{"compound": "Cd₂MgTe₃", "space_group": "P3̄m1", "method": "GGA-PBEsol", "frequency of the lowest Γ-point optical mode (negative values denote imaginary frequencies) [cm⁻¹]": 15.50}
{"compound": "Sc2SbBi", "space_group": "P63/mmc", "system": "at 2 GPa", "method": "GGA-PBEsol", "frequency of the lowest Γ-point optical mode (negative values denote imaginary frequencies) [cm⁻¹]": 60.67}
{"compound": "SnSc₃O", "space_group": "Pm3̄m", "method": "vdW-DF3-opt2", "frequency of the lowest Γ-point optical mode (negative values denote imaginary frequencies) [cm⁻¹]": 149.5}
{"compound": "Pt₂Ti", "space_group": "I4/mmm", "method": "PET-OMat-S (machine-learned potential)", "frequency of the lowest Γ-point optical mode (negative values denote imaginary frequencies) [cm⁻¹]": 89.09}
{"compound": "GaZnAsS", "space_group": "R3m", "method": "GGA-PBEsol", "frequency of the lowest Γ-point optical mode (negative values denote imaginary frequencies) [cm⁻¹]": 63.55, "average κ_L at room temperature [W m-1 K-1]": 20.44, "κ_lat ⊥ c at room temperature [W m-1 K-1]": 21.07, "direction-averaged lattice contribution to the thermal conductivity at room temperature with every element isotopically pure [W m-1 K-1]": 21.00}
{"compound": "CdSiN₂", "space_group": "I4̄2d", "method": "PET-OMAD-S+D3(BJ) (machine-learned potential)", "frequency of the lowest Γ-point optical mode (negative values denote imaginary frequencies) [cm⁻¹]": 104.4, "average κ_L at room temperature [W m-1 K-1]": 25.43, "κ_lat ⊥ c at room temperature [W m-1 K-1]": 26.59, "phonon thermal conductivity along the c-axis at room temperature [W m-1 K-1]": 23.09, "direction-averaged lattice contribution to the thermal conductivity at room temperature with every element isotopically pure [W m-1 K-1]": 26.86}
{"compound": "ordered Sn₀.₅Ge₀.₁₂₅Si₀.₃₇₅", "space_group": "R3m", "system": "[11̄00], [0001] shear strain component = +6.75%", "method": "GGA-PBEsol", "frequency of the lowest Γ-point optical mode (negative values denote imaginary frequencies) [cm⁻¹]": 25.79}
{"compound": "AlGaNbTi", "space_group": "Pmmm", "system": "+1% equibiaxial strain in (100)", "method": "r²SCAN", "frequency of the lowest Γ-point optical mode (negative values denote imaginary frequencies) [cm⁻¹]": 170.3}
{"compound": "AuRhO2", "space_group": "P63/mmc", "method": "GGA-PBEsol", "frequency of the lowest Γ-point optical mode (negative values denote imaginary frequencies) [cm⁻¹]": 44.36}
{"compound": "NiTa2O6", "space_group": "C2/m", "method": "r²SCAN", "frequency of the lowest Γ-point optical mode (negative values denote imaginary frequencies) [cm⁻¹]": -108.8}
{"compound": "AuMg₂N", "space_group": "R3m", "method": "GGA-PBEsol", "frequency of the lowest Γ-point optical mode (negative values denote imaginary frequencies) [cm⁻¹]": 80.69}
{"compound": "SnIn₂ZnO₆", "space_group": "R3̄", "method": "PET-OMat-S+D3(BJ) (machine-learned potential)", "frequency of the lowest Γ-point optical mode (negative values denote imaginary frequencies) [cm⁻¹]": 103.5, "average κ_L at room temperature [W m-1 K-1]": 3.938, "κ_lat ⊥ c at room temperature [W m-1 K-1]": 3.923, "phonon thermal conductivity along the c-axis at room temperature [W m-1 K-1]": 3.970, "direction-averaged lattice contribution to the thermal conductivity at room temperature with every element isotopically pure [W m-1 K-1]": 3.951}
{"compound": "LiTlInNbTe4", "space_group": "I222", "method": "r²SCAN", "frequency of the lowest Γ-point optical mode (negative values denote imaginary frequencies) [cm⁻¹]": -31.52, "mean clamped-ion dielectric constant": 10.75, "directionally averaged long-wavelength refractive index": 3.279}
{"compound": "CaZn3Al4", "space_group": "P4/mmm", "method": "GGA-PBEsol", "frequency of the lowest Γ-point optical mode (negative values denote imaginary frequencies) [cm⁻¹]": 89.02, "e-ph resistivity at room temperature (I ∥ ab) [μΩ·cm]": 8.465, "phonon-limited electrical resistivity ρ_c at room temperature [μΩ·cm]": 22.02, "dimensionless electron–phonon coupling λ_el-ph": 0.330, "mean free path of electrons at room temperature [nm]": 14.46}
{"compound": "CrB-type YGe", "system": "-1.6% equibiaxial strain in (001)", "method": "HSEsol", "frequency of the lowest Γ-point optical mode (negative values denote imaginary frequencies) [cm⁻¹]": 120.6}
{"compound": "ordered Mg₀.₅Zn₀.₅Te", "space_group": "Pmc2₁", "method": "r²SCAN", "frequency of the lowest Γ-point optical mode (negative values denote imaginary frequencies) [cm⁻¹]": 39.73, "mean clamped-ion dielectric constant": 6.168, "directionally averaged long-wavelength refractive index": 2.483}
{"compound": "dehydroxylated pyrophyllite (Al₂Si₄O₁₁)", "system": "+1.5% axial strain along [010] at fixed cross-section", "method": "r2SCAN+D3(BJ)", "frequency of the lowest Γ-point optical mode (negative values denote imaginary frequencies) [cm⁻¹]": 93.71}
{"compound": "Au₂V₃", "space_group": "I4/mmm", "method": "r²SCAN", "frequency of the lowest Γ-point optical mode (negative values denote imaginary frequencies) [cm⁻¹]": 70.57}
{"compound": "Sn₂CdMgP₂As₂", "space_group": "P1", "system": "+3% axial strain along [100] at fixed cross-section", "method": "r²SCAN", "frequency of the lowest Γ-point optical mode (negative values denote imaginary frequencies) [cm⁻¹]": 63.53}
{"compound": "Rb2SrSnTe4", "space_group": "I-42m", "method": "rev-vdW-DF2", "frequency of the lowest Γ-point optical mode (negative values denote imaginary frequencies) [cm⁻¹]": 40.93}
{"compound": "Zn₂AgZr", "space_group": "F4̄3m", "method": "MACE-MPA-0 (machine-learned potential)", "frequency of the lowest Γ-point optical mode (negative values denote imaginary frequencies) [cm⁻¹]": 125.7}
{"compound": "Cu4Zn2SiGeS8", "space_group": "Pm", "method": "HSE", "frequency of the lowest Γ-point optical mode (negative values denote imaginary frequencies) [cm⁻¹]": 63.64}
{"compound": "lanthanum scandate (LaScO₃)", "space_group": "P6₃/mmc", "method": "GGA-PBEsol", "frequency of the lowest Γ-point optical mode (negative values denote imaginary frequencies) [cm⁻¹]": 77.94, "mean clamped-ion dielectric constant": 4.491, "directionally averaged long-wavelength refractive index": 2.119, "n_e − n_o": 0.044, "measured": "LaScO3 (Pnma): refractive index 2.15 (film, ellipsometry at 400 nm)"}
{"compound": "Ru₂CaO₆", "space_group": "P3̄1m", "method": "GGA-PBEsol", "frequency of the lowest Γ-point optical mode (negative values denote imaginary frequencies) [cm⁻¹]": 147.7}
{"compound": "AuLa₂Si", "space_group": "Pmmm", "method": "GGA-PBEsol", "frequency of the lowest Γ-point optical mode (negative values denote imaginary frequencies) [cm⁻¹]": 55.45}
{"compound": "Pb₂Au₂LiNaTe₄", "space_group": "P2", "system": "uniaxially strained by -1% along [100]", "method": "r²SCAN", "frequency of the lowest Γ-point optical mode (negative values denote imaginary frequencies) [cm⁻¹]": 19.39}
{"compound": "AlRuTaTi", "space_group": "Pmmm", "method": "GGA-PBEsol", "frequency of the lowest Γ-point optical mode (negative values denote imaginary frequencies) [cm⁻¹]": 134.4}
{"compound": "HfSiGe2O8", "space_group": "C2/m", "method": "r²SCAN", "frequency of the lowest Γ-point optical mode (negative values denote imaginary frequencies) [cm⁻¹]": 44.67}
{"compound": "Si₂S₃O", "space_group": "C2", "method": "GGA-PBEsol", "frequency of the lowest Γ-point optical mode (negative values denote imaginary frequencies) [cm⁻¹]": 101.1}
{"compound": "ordered SrS₀.₅Se₀.₅", "space_group": "R3̄m", "method": "GGA-PBEsol", "frequency of the lowest Γ-point optical mode (negative values denote imaginary frequencies) [cm⁻¹]": 103.2, "average κ_L at room temperature [W m-1 K-1]": 7.146, "κ_lat ⊥ c at room temperature [W m-1 K-1]": 7.055, "phonon thermal conductivity along the c-axis at room temperature [W m-1 K-1]": 7.328, "direction-averaged lattice contribution to the thermal conductivity at room temperature with every element isotopically pure [W m-1 K-1]": 7.296}
{"compound": "Rb2AuH5", "space_group": "I4mm", "system": "+3.6% biaxial strain in the (001) plane, other dimensions held", "method": "HSE", "frequency of the lowest Γ-point optical mode (negative values denote imaginary frequencies) [cm⁻¹]": 53.75}
{"compound": "wurtzite AlN", "space_group": "P63mc", "system": "+1% uniaxial strain along [0001], other dimensions held", "method": "GGA-PBEsol", "frequency of the lowest Γ-point optical mode (negative values denote imaginary frequencies) [cm⁻¹]": 232.9}